Computed values

Q: What does PET-OMat-S (machine-learned potential) give for PdNi3Ge2Si2 (Pm) (-0.5% biaxial strain in the (001) plane)?
A: The V/N is 13.6 Å^3/atom.

Q: What does r2SCAN give for rocksalt tin monophosphide (-4.5% uniaxial strain along [001]) (remark: without LO-TO splitting)?
A: The highest phonon wavenumber at q = 0 (without LO–TO splitting) is 251 1/cm.

Task: estimate the LDA result for ordered ZnS0.6Se0.4 (R3m, No. 160) (+2.4% uniaxial strain along [1-100], other dimensions held).
Answer: average nearest-neighbor distance 2.341 angstrom, d_min(Se–first shell) 2.395 angstrom and maximum distance from Se to its first-shell neighbors 2.429 angstrom

Q: What does PBE+D3 give for δ-GaSe (P63mc) (+4.5% biaxial strain in the (0001) plane, other dimensions held) (remark: doubtful: the gap is so narrow that the bands may be crossed or inverted)?
A: The theoretical direct gap Eg,dir is 0.030 eV.
As measured, GaSe (P63mc) has a band gap of 2.3 eV (film, 3 layers, 77 K, scanning tunnelling spectroscopy).